First-principles data

lanthanum tantalate (#13), uniaxially strained by +1% along [001], zero transverse strain by PBE0 => calculated band gap 6.3 eV
MgZn3O4 (P3m1), +1% biaxial strain in the (0001) plane by HSE06@PBE => calculated band gap 3.0 eV; vs experiment: MgZn3O4 (alloy, P63mc): band gap 3.83 eV (film, optical absorption)
intermetallic LiInAuSn (#216) by GGA-PBEsol => calculated band gap 0.0 eV
ZrSn2S3Se3 (Cm) by HSE => calculated band gap 1.1 eV
Si₂GeN₄ (#11), -2% uniaxial deformation along [100] by HSE06@PBE => calculated band gap 5.3 eV
cesium zinc zirconium fluoride Cs₂Zn₃ZrF₁₂ (#166) by HSE => calculated band gap 6.0 eV
GeBi₂Sb₂Te₇ (#164) by rev-vdW-DF2 => calculated band gap 0.3 eV
half-Heusler IrMnSb (F-43m), -1.2% uniaxial strain along [001] by GGA-PBEsol => calculated band gap 0.0 eV
BiSbN₂F₂, freestanding sheet, with the lattice vectors of BiAsN₂F₂ by HSE06+D3(BJ) => calculated band gap 2.5 eV
In₅Sb₄Bi (#119) by GGA-PBEsol => calculated band gap 0.0 eV
rock-salt ZrC (Fm-3m) by r²SCAN => calculated band gap 0.0 eV
zirconium molybdenum nitride Zr₃MoN₄ (#65), at p = 12 GPa by LDA => calculated band gap 0.0 eV
Ge5SiN8 (R-3m), +1.5% biaxial strain in the (0001) plane by GGA-PBE => calculated band gap 1.8 eV
3C-germanium carbide, +2.4% uniaxial deformation along [111] by HSE06+D3(BJ)-ATM => calculated band gap 2.3 eV
beta-silicon nitride (#176), ε_biax = +1.2% in the (0001) plane by HSE06@PBE => calculated band gap 5.9 eV; vs experiment: unstrained Si3N4 (amorphous): band gap 5.0 eV (298 K)
TiMo3CN3 (P3m1), +0.8% biaxial strain in the (0001) plane by LAK => calculated band gap 0.0 eV
yttrium aluminum nitride YAlN₂ (#59) by GGA-PBE => calculated band gap 1.0 eV
LaPdGa2 (Cmmm) by PBE+rVV10L => calculated band gap 0.0 eV
Si₂CGe (#115), -2% uniaxial deformation along [100] by GGA-PBEsol => calculated band gap 0.0 eV
Al₂AsPO₈ (#16), ε_biax = -2.4% in the (100) plane by optB88-vdW => calculated band gap 3.6 eV
InAlAsBi (P3m1) by PBE+D3 => calculated band gap 0.0 eV
NbSSe (P63mc) by r²SCAN => calculated band gap 0.0 eV
cubic diamond (carbon) by GGA-PBEsol => calculated band gap 4.0 eV; vs experiment: band gap 5.4 eV (diamond, 0 K)
Ge₂N₂O (#44), +3% uniaxial deformation along [010] by HSE06@PBE => calculated band gap 3.6 eV
gold(I) bromide, freestanding sheet by HSE => calculated band gap 1.2 eV
ordered InTe₀.₅Se₀.₂₅S₀.₂₅ (#156), ε_biax = +1.5% in the (0001) plane by GW (G₀W₀@PBEsol) => calculated band gap 0.0 eV
Ti3AlB (Pm-3m), on the lattice of Ti3AlC by rVV10 => calculated band gap 0.0 eV
magnesium cadmium telluride MgCd₂Te₃ (#71) by GGA-PBEsol => calculated band gap 0.0 eV
intermetallic ZrHg₃ (#221) by SCAN => calculated band gap 0.0 eV; vs experiment: band gap 0 eV (a metal, no gap)
WMoS3Se (P3m1), -3% biaxial strain in the (0001) plane by HSEsol => calculated band gap 1.3 eV
ordered Mo₀.₅W₀.₅S₂, freestanding sheet, biaxial strain ε_∥ = +1.5% by HSE => calculated band gap 2.1 eV
Sn7Ge3Si2 (P3m1), -0.8% uniaxial strain along [1-100] by GGA-PBE => calculated band gap 0.0 eV